At the BEEF-vdW level, MoTaSe4 (P-6m2) shows an electronic DOS in a window of about ±0.2 eV centered on the Fermi energy of 0.439 states/eV per atom, an isotropic shear modulus μ (Hill approximation) of 17.68 GPa, a Hill Young's modulus EH of 43.72 GPa, an elastic stiffness constant C11 of 143.1 GPa, an elastic stiffness constant C12 of 42.54 GPa and an elastic stiffness constant C13 of 1.18 GPa. At the DFT-r2SCAN level, Ti2Pt2NiCuAl2 (P-4m2) (uniaxial [001] strain of -1%) shows an electronic DOS in a window of about ±0.2 eV centered on the Fermi energy of 0.596 states/eV per atom, an E(ε) − E(0) of 0.173 meV atom⁻¹ and a uniaxial stress (tension positive) of -0.418 GPa. At the WC level, MgZrAuPd (F-43m) shows an electronic DOS in a window of about ±0.2 eV centered on the Fermi energy of 0.698 states/eV per atom and an avg. Fermi velocity vF of 4.764 10⁵ m/s. At the DFT-r2SCAN level, TaWZr2C4 (Pmm2) shows an electronic DOS in a window of about ±0.2 eV centered on the Fermi energy of 0.606 states/eV per atom. According to DFT-r2SCAN, alpha-tin (under +6.75% shear between [110] and [001]) has an electronic DOS in a window of about ±0.2 eV centered on the Fermi energy of 0.058 states/eV per atom, an E(ε) − E(0) of 15.31 meV atom⁻¹ and a τ_shear of 2.052 GPa. According to WC, Hf2Zr2C (P-3m1) has an electronic DOS in a window of about ±0.2 eV centered on the Fermi energy of 0.705 states/eV per atom. According to TM, ε-tantalum nitride (P-62m) ((0001) in-plane biaxial strain of -1.6%) has an electronic DOS in a window of about ±0.2 eV centered on the Fermi energy of 0.091 states/eV per atom, an E(ε) − E(0) of 13.20 meV atom⁻¹ and a mean in-plane normal stress in the tension-positive convention of -11.57 GPa. According to DFT-r2SCAN, BaIn2 (Imma) ((001) in-plane biaxial strain of -1.5%) has an electronic DOS in a window of about ±0.2 eV centered on the Fermi energy of 0.204 states/eV per atom, an E(ε) − E(0) of 2.981 meV atom⁻¹ and a mean in-plane normal stress in the tension-positive convention of -0.982 GPa. According to DFT-r2SCAN, La2AsTe (P4/mmm) has an electronic DOS in a window of about ±0.2 eV centered on the Fermi energy of 0.397 states/eV per atom, an avg. Fermi velocity vF of 6.644 10⁵ m/s, a Drude plasma energy ħω_p averaged over directions of 3.975 eV, a basal-plane Drude plasma energy ħω_p of 4.004 eV, a c-axis Drude plasma frequency of 3.915 eV and a (ρλ)_avg over directions of 21.85 10⁻¹⁶ Ω m². According to MS-B86bl, AgPt5 (C2/m) has an electronic DOS in a window of about ±0.2 eV centered on the Fermi energy of 1.209 states/eV per atom. According to rev-vdW-DF2, Hf2SSe2Te (P3m1) (uniaxial [11-20] strain of -0.75%) has an electronic DOS in a window of about ±0.2 eV centered on the Fermi energy of 0.215 states/eV per atom. At the DFT (LDA) level, Ta4NiCo (I422) (uniaxial [001] strain of +1%) shows an electronic DOS in a window of about ±0.2 eV centered on the Fermi energy of 0.934 states/eV per atom, an E(ε) − E(0) of 1.457 meV atom⁻¹ and a uniaxial stress (tension positive) of 3.189 GPa. According to mBEEF, CaHfNi2 (P4/mmm) has an electronic DOS in a window of about ±0.2 eV centered on the Fermi energy of 0.591 states/eV per atom and an avg. Fermi velocity vF of 4.167 10⁵ m/s. According to r2SCAN+rVV10, Nb5Fe (P4/mmm) (+0.8% biaxial strain in the (001) plane) has an electronic DOS in a window of about ±0.2 eV centered on the Fermi energy of 1.033 states/eV per atom, a spin polarisation near the Fermi level of 9.06 %, a maximum local spin moment of 2.132 μ_B, an E(ε) − E(0) of 1.600 meV atom⁻¹ and a mean in-plane normal stress in the tension-positive convention of 1.933 GPa. At the optB86b-vdW level, BaZnSi3 (I-4m2) (in the unit cell of BaZnAl3) shows an electronic DOS in a window of about ±0.2 eV centered on the Fermi energy of 0.391 states/eV per atom. At the HSE12 level, TiVCu2Ge4 (P4mm) shows an electronic DOS in a window of about ±0.2 eV centered on the Fermi energy of 0.146 states/eV per atom. According to SCAN, Ta3Cr2 (R-3m) has an electronic DOS in a window of about ±0.2 eV centered on the Fermi energy of 0.679 states/eV per atom. At the DFT-r2SCAN level, Y2ScAg (P4mm) shows an electronic DOS in a window of about ±0.2 eV centered on the Fermi energy of 1.476 states/eV per atom, an avg. Fermi velocity vF of 2.312 10⁵ m/s, a Drude plasma energy ħω_p averaged over directions of 3.196 eV, a basal-plane Drude plasma energy ħω_p of 3.612 eV, a c-axis Drude plasma frequency of 2.134 eV and a (ρλ)_avg over directions of 13.70 10⁻¹⁶ Ω m². At the DFT-PBEsol level, MgPtPdSn (Pmmm) shows an electronic DOS in a window of about ±0.2 eV centered on the Fermi energy of 0.364 states/eV per atom, an avg. Fermi velocity vF of 8.339 10⁵ m/s, an isotropic shear modulus μ (Hill approximation) of 37.05 GPa, a Hill Young's modulus EH of 102.1 GPa, a Drude plasma energy ħω_p averaged over directions of 7.025 eV and a (ρλ)_avg over directions of 9.739 10⁻¹⁶ Ω m². According to rVV10, W3NbC4 (Cmm2) has an electronic DOS in a window of about ±0.2 eV centered on the Fermi energy of 0.392 states/eV per atom. According to DFT (LDA), Ru3Ir (P-6m2) has an electronic DOS in a window of about ±0.2 eV centered on the Fermi energy of 0.731 states/eV per atom, an avg. Fermi velocity vF of 6.305 10⁵ m/s and a relative energy E_rel (reference: P63/mmc structure) of 24.58 meV atom⁻¹. At the DFT-r2SCAN level, CaGaSi (Pmmm) shows an electronic DOS in a window of about ±0.2 eV centered on the Fermi energy of 0.312 states/eV per atom, a Drude plasma energy ħω_p averaged over directions of 4.305 eV and a (ρλ)_avg over directions of 19.56 10⁻¹⁶ Ω m². According to DFT (LDA), γ-TiAl (P4/mmm) (+3.6% shear strain between [001] and [110]) has an electronic DOS in a window of about ±0.2 eV centered on the Fermi energy of 0.897 states/eV per atom, an avg. Fermi velocity vF of 3.710 10⁵ m/s, an E(ε) − E(0) of 7.775 meV atom⁻¹ and a τ_shear of 4.532 GPa. At the mBEEF level, Sn2PbSi (P-6m2) (-2% uniaxial strain along [0001]) (remark: doubtful) shows an electronic DOS in a window of about ±0.2 eV centered on the Fermi energy of 0.139 states/eV per atom. According to DFT-r2SCAN, cubic perovskite strontium ferrate(IV) ((110) in-plane biaxial strain of +3%) has an electronic DOS in a window of about ±0.2 eV centered on the Fermi energy of 0.135 states/eV per atom, a spin polarisation near the Fermi level of 47.07 %, a maximum local spin moment of 3.375 μ_B, an E(ε) − E(0) of 19.92 meV atom⁻¹ and a mean in-plane normal stress in the tension-positive convention of 9.098 GPa. When unstrained SrFeO3 (cubic perovskite, Pm-3m) is measured, the ordered moment is 2.96 μB (single crystal, for Fe, 2 K, single-crystal neutron diffraction). At the DFT-r2SCAN level, GaSiSb (P-3m1) shows an electronic DOS in a window of about ±0.2 eV centered on the Fermi energy of 0.033 states/eV per atom. According to AM05+SOC, Pt6AuSb (Fm-3m) has an electronic DOS in a window of about ±0.2 eV centered on the Fermi energy of 0.862 states/eV per atom. At the mBEEF level, Hf3NbPd2 (P4mm) shows an electronic DOS in a window of about ±0.2 eV centered on the Fermi energy of 0.621 states/eV per atom. According to DFT-PBEsol, Ta2HfSi2C5 (P3m1) has an electronic DOS in a window of about ±0.2 eV centered on the Fermi energy of 0.323 states/eV per atom. According to HISS, SrPtGa2Si (I4mm) (in the unit cell of SrPtAl2Si) has an electronic DOS in a window of about ±0.2 eV centered on the Fermi energy of 0.294 states/eV per atom. At the DFT-HSE06 level, Ca2PdInN (P4/mmm) shows an electronic DOS in a window of about ±0.2 eV centered on the Fermi energy of 0.379 states/eV per atom, an isotropic shear modulus μ (Hill approximation) of 40.33 GPa, a Hill Young's modulus EH of 101.6 GPa, an elastic stiffness constant C11 of 138.9 GPa, an elastic stiffness constant C12 of 18.01 GPa and an elastic stiffness constant C13 of 48.35 GPa. At the HSEsol level, Ta2PtAl3 (R-3m) shows an electronic DOS in a window of about ±0.2 eV centered on the Fermi energy of 0.336 states/eV per atom.